First-principles data

When CaAl₂S₄ (calcium thioaluminate) in R-3m, No. 166 is calculated with r2SCAN+rVV10, the volume is 22 Å³/atom.
When Ba₂Bi₃Cd₂ in C2/m, No. 12 is calculated with r2SCAN+rVV10, the volume is 36 Å³/atom.
We ran r2SCAN on 2H delafossite silver aluminate and found that its volume is 11 Å³/atom. Experiment gives it a volume of 11.09 Å³/atom (diffraction).
When wittichenite (BiCu₃S₃) is calculated with r2SCAN, the volume is 19 Å³/atom. As measured, it has a volume of 19.26 Å³/atom (diffraction).
When FeB-type hafnium monoboride in Pnma, No. 62 is calculated with r2SCAN, the volume is 13 Å³/atom.
We ran r2SCAN+rVV10 on O₈Pb₂Ti₃ in C2/m, No. 12 and found that its volume is 14 Å³/atom.
We ran r2SCAN+rVV10 on Ca₃In₄La in R-3m, No. 166 and found that its volume is 29 Å³/atom.
We ran PBEsol on Ir₂Si in Pnma, No. 62 and found that its volume is 13 Å³/atom.